According to r2SCAN, trigonal Al4N2AsSb [P3m1] (under an applied pressure of 15 GPa) has a N(E) within ~0.2 eV of EF of 0.234 states/eV per atom.
According to GLLB-SC, wurtzite GaP [P63mc] has an average electron effective mass of 0.19 m0. In experiments on GaP (F-43m), the electron mass is 0.25 m_e (n-type, cyclotron mass, B along [100], pulsed-field cyclotron resonance).
According to PBEsol, monoclinic Pt6Co2FeMn [P21/m] (remark: not the ground state) has an E_f of -0.15 eV atom⁻¹.
At the HSE12s level, trigonal Al5GaN5Sb [P3m1] shows a calculated VBM–CBM gap of 0.00 eV.
At the AM05 level, tetragonal CuAsSe4 [I-4] shows a N(E) within ~0.2 eV of EF of 0.709 states/eV per atom.
At the TPSS level, hexagonal SnCoMg2 [P63/mmc] (remark: doubtful: it includes the strain energy of another functional's geometry) shows an E_f of -0.10 eV atom⁻¹.
At the optB86b-vdW level, tetragonal scandium antimonide [P4/mmm] shows a V/N of 23.2 Å³/atom. Experiment gives ScSb (Fm-3m) a volume of 25.14 Å³/atom (diffraction).
At the PBEsol level, tetragonal Pt9Co2Mn [P4/mmm] shows an incompressibility of 259 GPa.
According to HSE06, orthorhombic Li2Na2TlRb3Te4 [Fmm2] has an E_f of -1.02 eV atom⁻¹.
According to rev-vdW-DF2, Ga2Te5 [Cmc21] (+0.8% uniaxial strain along [100]) has a calculated direct gap Eg,dir of 0.734 eV. Experiment gives Ga2Te5 (I4/m) a smallest direct gap of 1.36 eV (film, optical absorption corrected for scattering).
At the PBEsol level, monoclinic HgSn2Pb2S5 [Cm] (+1.5% (001) biaxial strain) shows a calculated VBM–CBM gap of 0.28 eV.
At the r2SCAN level, Ba3HfMn2O9 [P-3m1] shows a V/N of 12.6 Å³/atom.
According to M11-L, orthorhombic iridium monoboride [Cmcm] (+3% (010) biaxial strain) has a N(E) within ~0.2 eV of EF of 0.087 states/eV per atom.
According to rVV10, monoclinic Tl4SrBaSe4 [P2/m] (in the unit cell of BaSrTl4S4) has a hole effective mass (harmonic mean over directions) of 0.289 m0.
At the HISS level, rhombohedral Al3Cu3Rh [R3m] shows a V/N of 13.5 Å³/atom.
At the HISS level, rhombohedral strontium manganite [R-3c] (remark: not the ground state; doubtful) shows a largest local magnetic moment (spin contribution) of 2.671 μB. When SrMnO3 (Pm-3m) is measured, the ordered moment is 2.6 μB (for Mn, 77 K, neutron diffraction).
At the WC level, cubic magnesia [Pm-3m] (under an applied pressure of 12 GPa) shows a hole effective mass (harmonic mean over directions) of 1.094 m0.
According to HSE06, monoclinic Cd4GeSiO8 [P2/m] has an a of 5.468 Å, a unit-cell parameter b of 2.974 Å, a unit-cell edge length c of 9.642 Å, a ρ_calc of 7.185 g/cm³, a mean nearest-neighbour (NN) spacing of 1.974 Å and a conventional unit cell angle β of 90.56 deg.
At the PBEsol level, orthorhombic GaPd2Pt [Fmmm] shows a N(E) within ~0.4 eV of EF of 0.603 states/eV per atom.
At the LDA level, monoclinic VAg2PO6 [C2/m] (+2% (100) biaxial strain) shows a calculated direct gap Eg,dir of 1.887 eV.
According to HSE06, trigonal Y2MgS3 [P-3m1] has a V/N of 19.9 Å³/atom.
At the PET-OMat-S (machine-learned potential) level, monoclinic Mo3S3Se2Te [Cm] (remark: doubtful: it includes the strain energy of another functional's geometry) shows an E_f of -0.70 eV atom⁻¹.
At the r2SCAN+D3(BJ) level, C6H18N8O6S2 [P-1] shows an a of 6.916 Å, a unit-cell parameter b of 7.127 Å, a unit-cell edge length c of 7.817 Å, a ρ_calc of 1.686 g/cm³ and a mean nearest-neighbour (NN) spacing of 1.110 Å.
According to PBEsol, RuCuP [F-43m] has an E_f of -0.26 eV atom⁻¹.